LAK gives 1T-niobium diselenide a DOS near EF (about ±0.2 eV) of 0.593 states/eV per atom and a mean magnitude of the group velocity on the Fermi surface of 4.577 10⁵ m/s.
r2SCAN predicts that Pb3Sn2HgTe6 (space group C2/m) has a DOS near EF (about ±0.4 eV) of 0.249 states/eV per atom.
TPSS gives CuH (space group P63mc) (+1.2% biaxial strain in the (0001) plane) a direction-averaged hole mass mh (harmonic mean) of 0.496 m₀.
vdW-DF2 predicts that B6PBi3Sb2 (space group P3m1) (under uniaxial strain of +2.4% in the [1-100] direction) has a computed E_gap of 0.00 eV.
r2SCAN gives Ba2NiPtS6 (space group P3m1) (remark: doubtful: it includes the strain energy of another functional's geometry) a formation energy per atom of -1.15 eV per atom.
vdW-DF-cx predicts that ZrRh (space group Pm-3m) has a V/N of 17.4 A^3/atom. In the lab, it shows a volume of 17.89 Å³/atom (diffraction).
vdW-DF2 gives HfFe4Al (space group F-43m) (magnetic configuration: parallel) a DOS near EF (about ±0.2 eV) of 0.752 states/eV per atom, a spin polarization near EF of -8.53 % and a largest on-site spin moment of 1.447 μB.
r2SCAN predicts that AgCu2MnSe4 (space group Fmm2) has a V/N of 22.3 A^3/atom.
CHGNet 0.3.0 (machine-learned potential) gives Np (neptunium) (space group P4/nmm) a V/N of 18.5 A^3/atom. As measured, Np (Pnma) has a volume of 19.22 Å³/atom (diffraction).
PBEsol predicts that TiCuPtAl (space group F-43m) has a V/N of 14.1 A^3/atom.
mBEEF gives LiP3O8 (space group C2/m) a formation energy per atom of -2.32 eV per atom.
HSE06 predicts that ZrTaTi6 (space group Amm2) has a formation energy per atom of 0.06 eV per atom.
HSE03 gives Hf2ZrSe4Te2 (space group P-3m1) (+1.5% biaxial strain parallel to (0001)) (remark: doubtful: the smearing may have much effect on the result) a computed minimum vertical band gap of 0.682 eV.
PBEsol gives Zr2CrWTa4C8 (space group P-1) (+3% biaxial strain in the (001) plane, other dimensions held) a net magnetization of 0.12 μB/atom.
r2SCAN-L predicts that CrAu6In (space group P4/mmm) (AFM, alternating (110) planes) has a net magnetization of 0.00 μB/atom.
LAK predicts that Ta2NbN3 (space group P-6) (-0.75% biaxial strain in the (0001) plane) has a DOS near EF (about ±0.2 eV) of 0.084 states/eV per atom.
EAM (force field) gives TaTi5Co2 (space group P-4m2) (remark: doubtful: the cell is unstable against strain in DFT) an elastic tensor component C44 of 16.51 GPa, an isotropic Poisson ratio (VRH) of 0.362, an aggregate compressional wave velocity VP of 4.958 km s⁻¹, an aggregate shear-wave velocity VS of 2.304 km s⁻¹ and an elastic Debye temperature θD of 304.7 K.
PBEsol predicts that Ta2WN3 (space group P3) (-3% biaxial strain in the (0001) plane) has a DOS near EF (about ±0.4 eV) of 0.401 states/eV per atom, an elastic strain energy of 41.61 meV/atom and a ⟨σ∥⟩ (tension positive) of -20.22 GPa.
PBEsol predicts that orthoenstatite-type magnesium metagermanate (under biaxial strain of -2.25% in the (001) plane, other dimensions fixed) has a direction-averaged hole mass mh (harmonic mean) of 5.775 m₀, an elastic strain energy of 10.47 meV/atom and a ⟨σ∥⟩ (tension positive) of -6.918 GPa.
r2SCAN gives InGa6P3As4 (space group R3m) (+1% biaxial strain in the (0001) plane) a lattice strain Δd/d0 of the (0001) planes of -0.436 %.
LDA gives Pt3Pd2Cu (space group P-3m1) (at 3 GPa) a DOS near EF (about ±0.2 eV) of 1.445 states/eV per atom.
PBEsol predicts that Y2ZrIr3 (space group P4/mmm) (-1% biaxial strain parallel to (001)) (remark: doubtful) has a DOS near EF (about ±0.2 eV) of 0.421 states/eV per atom and an elastic strain energy of 3.238 meV/atom.
r2SCAN+SOC predicts that Zr4Ir4Si3Ge (space group Pm) has a DOS near EF (about ±0.4 eV) of 0.506 states/eV per atom.
OFR2 predicts that InCuFe2Se4 (space group I-42m) has a net magnetization of 0.00 μB/atom.